First-principles data

PBEsol predicts that Bi replacing Mn in MnMgTe₂ (P-4m2) (1 in 8) has a calculated largest energy gap near the Fermi level of 0.526 eV and a calculated energy gap between occupied and unoccupied states of 0.000 eV.

revPBE predicts that a neutral vacancy on the Si sublattice (site 1 of 6) in ordered Ge₀.₄Si₀.₆ (Cm) (30-atom cell) has a calculated energy gap between occupied and unoccupied states of 0.000 eV.

PET-OMAD-S (machine-learned potential) predicts that V₁₀B₄PbSi (I422) has a volume of 11.7 Å3/atom.

PBE gives a (11-20) slab of ordered PbS₀.₅Se₀.₅ (R-3m) (8.6 Å film) a γ_surf of 0.24 J/m^2.

PET-MAD-S 1.6 (machine-learned potential) gives the (10-10) surface of BaMg2 (P63/mmc) (11.2 Å film) a γ_surf of 0.47 J/m^2.

HSE06@PBE predicts that corundum-type In2O3 (R-3c) has a calculated largest energy gap near the Fermi level of 2.392 eV and a calculated energy gap between occupied and unoccupied states of 2.392 eV. As measured, it has an optical gap of 3.7 eV (corundum (α)).

PBEsol predicts that a neutral O vacancy (site 1 of 3) in WCr3O8 (Cmmm) (24-atom cell, from the pure elements) has a ΔE_f of 4.45 eV.

r2SCAN predicts that a (111) slab of molybdenum (Im-3m) (3.6 Å film) has a work function φ of 4.09 eV. When the (111) surface of Mo (Im-3m) is measured, the work function is 4.4 eV (single crystal, (111) face, thermionic emission).